PET-OMat-S (machine-learned potential) run on orthorhombic Li2Ga2TeSe3 in Fmm2, no. 42 finished: atomic volume = 25.3 A^3/atom
PET-OMat-S (machine-learned potential) run on tetragonal MnAl in P4/mmm, no. 123 finished: atomic volume = 13.3 A^3/atom
DFT-PBEsol run on monoclinic Ga2AlInAs2Sb2 in Pm, no. 6 finished: atomic volume = 26.9 A^3/atom
DFT (r2SCAN) run on monoclinic Cd3ZnO4 in C2/m, no. 12 finished: atomic volume = 12.2 A^3/atom
DFT-PBE run on orthorhombic MgW in Cmmm, no. 65 finished: atomic volume = 17.1 A^3/atom; vs experimental value: MgW (P2/c): volume = 32.58 Å³/atom (diffraction)
PET-OMat-S (machine-learned potential) run on tetragonal BaFe2S4 in I4/m, no. 87 finished: atomic volume = 21.8 A^3/atom
PET-MAD-S 1.6 (machine-learned potential) run on ZrSiC2 in R3m finished: atomic volume = 13.4 A^3/atom
PET-MAD-S 1.6+D3(BJ) (machine-learned potential) run on monoclinic Bi2Sb2Se3Te3 in Pm, no. 6 finished: atomic volume = 30.7 A^3/atom